Benchmark for α-quartz GeO2 (P3221)

Lattice constant a
- measured: 4.972 Å (quartz type)
- calculated, DFT (r2SCAN): 4.989 Å
- calculated, DFT-PBEsol: 4.987 Å
- calculated, DFT-PBE: 5.088 Å
- calculated, DFT (LDA): 4.889 Å

Density
- measured: 4.25 g/cm³ (hexagonal, 298 K)
- measured: 4.28 g/cm³ (hexagonal quartz-like)
- measured: 4.228 g/cm³ (α-quartz type, 298 K)
- measured: 4.2797 g/cm³ (quartz form, X-ray)
- calculated, DFT (LDA): 4.476 g/cm³
- calculated, r²SCAN+rVV10: 4.39 g/cm³
- calculated, DFT-PBE: 4.031 g/cm³
- calculated, DFT (r2SCAN): 4.257 g/cm³
- calculated, hybrid DFT (HSE06): 4.11 g/cm³
- calculated, DFT-PBEsol: 4.251 g/cm³

C11
- measured: 68.1 GPa (single crystal, Brillouin scattering)
- measured: 64 GPa (single crystal, Brillouin scattering)
- calculated, DFT (r2SCAN): 62.08 GPa
- calculated, PET-OMat-S (machine-learned potential): 60.93 GPa
- calculated, DFT-PBE: 58.66 GPa
- calculated, rigid-ion Morse (force field): 49.6 GPa
- calculated, DFT (LDA): 61.12 GPa
- calculated, MACE-MPA-0 (machine-learned potential): 62.56 GPa
- calculated, SevenNet-l3i5 (machine-learned potential): 59.67 GPa
- calculated, PET-OMAD-S (machine-learned potential): 53.32 GPa
- calculated, DFT-PBEsol: 56.78 GPa
- calculated, SevenNet-0 (machine-learned potential): 55.6 GPa